Calculated properties

KV₂O₁₃I₃ [No. 46]
functional: PBE+U
lattice constant a: 13.906 Å
lattice constant b: 10.616 Å
lattice constant c: 8.238 Å
observed: a = 14.136, b = 10.201, c = 8.064 Å (293 K, diffraction, on the paper's own axes)

SnCdTl₂Se₄ [No. 121]
functional: vdW-DF-cx
lattice constant a: 7.970 Å
lattice constant c: 6.861 Å
observed: a = 8.048, c = 6.857 Å (X-ray diffraction)

WOF4 [P-1]
functional: r2SCAN
lattice constant a: 5.099 Å
lattice constant b: 8.695 Å
lattice constant c: 8.724 Å
cell angle α: 112.29 degrees
cell angle β: 93.61 degrees
cell angle γ: 93.71 degrees

GaSb
functional: r2SCAN+rVV10
lattice constant a: 6.104 Å
observed: a = 6.12 Å (zincblende, 293 K)

antifluorite K₂O
functional: r2SCAN+D3
lattice constant a: 6.312 Å
observed: a = 6.45 Å (cF12)

filled skutterudite Fe₄CeP₁₂ [No. 204]
functional: HSE06+D3
lattice constant a: 7.622 Å
observed: a = 7.792 Å (filled skutterudite, X-ray diffraction)

CeRhAs [Pnma]
functional: r2SCAN+D4
lattice constant a: 7.615 Å
lattice constant b: 4.408 Å
lattice constant c: 7.144 Å
observed: a = 7.535, b = 4.308, c = 7.365 Å (diffraction, on the paper's own axes)

weissbergite (TlSbS₂) [No. 2]
functional: r2SCAN+D3
lattice constant a: 6.163 Å
lattice constant b: 6.339 Å
lattice constant c: 11.776 Å
cell angle α: 101.34 degrees
cell angle β: 97.43 degrees
cell angle γ: 103.97 degrees
observed: a = 6.123, b = 6.293, c = 11.838 Å (on the paper's own axes)

InLiS₂ [No. 33]
functional: r2SCAN
lattice constant a: 6.933 Å
lattice constant b: 8.092 Å
lattice constant c: 6.530 Å
observed: a = 6.874, b = 8.033, c = 6.462 Å (orthorhombic wurtzite-type (beta-NaFeO2 type), Pna21 setting, X-ray diffraction, on the paper's own axes)

γ-CuI
functional: PBEsol
lattice constant a: 5.944 Å
observed: a = 6.05 Å (zincblende, 298 K)

K2B4O7 [P-1]
functional: B3LYP
lattice constant a: 6.551 Å
lattice constant b: 9.783 Å
lattice constant c: 10.505 Å
cell angle α: 89.01 degrees
cell angle β: 77.49 degrees
cell angle γ: 79.10 degrees

lacunar spinel V₄AlS₈ [No. 216]
functional: PBEsol
lattice constant a: 9.511 Å
observed: a = 9.656 Å (X-ray powder diffraction)

SrN₂O₆ [No. 205]
functional: LDA
lattice constant a: 7.557 Å
observed: a = 7.78 Å (293 K)

SnHf₂C MAX phase
functional: r2SCAN+rVV10
lattice constant a: 3.317 Å
lattice constant c: 14.398 Å
observed: a = 3.3, c = 14.4 Å

δ-TiH₂ [No. 225]
functional: AM05
lattice constant a: 4.374 Å
observed: a = 4.447 Å (fcc, made under electron beam, 0.4 Mrad/s, X-ray diffraction)

tetragonal BiOBr [P4/nmm]
functional: RPBE
remark: it relaxed far from the starting structure
lattice constant a: 3.986 Å
lattice constant c: 10.441 Å
observed: a = 3.915, c = 8.076 Å (tetragonal)

CdP₄ [No. 14]
functional: LAK
lattice constant a: 5.391 Å
lattice constant b: 5.240 Å
lattice constant c: 7.738 Å
cell angle β: 99.26 degrees
observed: a = 5.27, b = 5.19, c = 7.66 Å (X-ray diffraction, on the paper's own axes)

corundum-type Ti₂O₃ [No. 167]
functional: SCAN
lattice constant a: 5.090 Å
lattice constant c: 13.715 Å
observed: a = 5.149, c = 13.642 Å (corundum, 298 K)

calcite-type NiCO₃
functional: revTPSS
lattice constant a: 4.605 Å
lattice constant c: 14.644 Å
observed: a = 4.598, c = 14.723 Å (calcite type, 299 K, X-ray diffraction)

YbKSiS₄ [No. 4]
functional: LAK
lattice constant a: 6.437 Å
lattice constant b: 6.663 Å
lattice constant c: 8.466 Å
cell angle β: 107.23 degrees
observed: a = 6.316, b = 6.557, c = 8.571 Å (single crystal, 298 K, single-crystal X-ray diffraction, on the paper's own axes)

zircon-type LuVO4 [I41/amd]
functional: PBE
lattice constant a: 7.092 Å
lattice constant c: 6.257 Å
observed: a = 7.027, c = 6.231 Å (295 K, powder XRD)

kesterite SnZnCu₂S₄
functional: rVV10
lattice constant a: 5.496 Å
lattice constant c: 10.981 Å
observed: a = 5.434, c = 10.838 Å (single crystal, off-stoichiometric, Cu/(Zn+Sn)=0.99, Zn/Sn=0.90)

C11b CuHf₂
functional: r2SCAN+D4
lattice constant a: 3.153 Å
lattice constant c: 11.123 Å
observed: a = 3.164, c = 11.153 Å (C11b)

SnZrS₃ [No. 62]
functional: PBEsol
lattice constant a: 9.196 Å
lattice constant b: 3.692 Å
lattice constant c: 13.614 Å
observed: a = 9.188, b = 3.717, c = 13.839 Å (diffraction, on the paper's own axes)

USi2 [I41/amd]
functional: rVV10
lattice constant a: 3.932 Å
lattice constant c: 14.267 Å
observed: a = 3.98 Å (X-ray diffraction)

ErPO4 [I41/amd]
functional: revTPSS
lattice constant a: 6.870 Å
lattice constant c: 5.979 Å
observed: a = 6.863, c = 6.007 Å (zircon)

MoNa₃O₄Cl [No. 129]
functional: HSE06+D3
lattice constant a: 7.373 Å
lattice constant c: 5.241 Å
observed: a = 7.494, c = 5.341 Å (296 K, diffraction)

AlO(OH) [Pmn21]
functional: PBE0
lattice constant a: 2.829 Å
lattice constant b: 4.231 Å
lattice constant c: 4.715 Å
observed: a = 2.832, b = 4.224, c = 4.713 Å (diffraction, on the paper's own axes)

Tl₃AsSe₃ [No. 160]
functional: AM05
lattice constant a: 9.945 Å
lattice constant c: 7.117 Å
observed: a = 9.87, c = 7.094 Å (single crystal)

m-GaTe
functional: r2SCAN+D3
lattice constant a: 17.629 Å
lattice constant b: 4.083 Å
lattice constant c: 10.552 Å
cell angle β: 105.40 degrees
observed: a = 17.404, b = 4.077, c = 10.456 Å (on the paper's own axes)

Rb₃Ti₃O₂₀P₅ [No. 29]
functional: r2SCAN
lattice constant a: 18.358 Å
lattice constant b: 6.316 Å
lattice constant c: 14.847 Å
observed: a = 18.297, b = 6.304, c = 14.794 Å (orthorhombic, single crystal, 296.15 K, single-crystal XRD, on the paper's own axes)

A15 AuTi₃
functional: vdW-DF-cx
lattice constant a: 5.046 Å
observed: a = 5.094 Å (A15)